NaZnAlN₂ in P2/m by DD-r2SCANH with spin-orbit coupling => calculated bandgap 3.39 eV
Hf₂TaCo₂Si₃ in Cmcm by GGA-PBE => calculated bandgap 0.00 eV
LiBO₂ in Pmc2₁ by HSE06 hybrid DFT => calculated bandgap 8.44 eV [measured: LiBO2 (P21/c): optical gap 7.56 eV (vacuum-UV transmission cutoff)]
ThI₃Cl in P2₁/c by HSE06 hybrid DFT => calculated bandgap 3.17 eV
Sr₃MnAsF₅ in R3m by r2SCAN meta-GGA => calculated bandgap 1.35 eV
CaBe₂P₂ in P3̄m1 by r2SCAN meta-GGA => calculated bandgap 1.00 eV
Pd2Cu3Zn2 in R-3m by r2SCAN meta-GGA => calculated bandgap 0.00 eV
LaCuO3 in R-3c by GGA-PBE => calculated bandgap 0.00 eV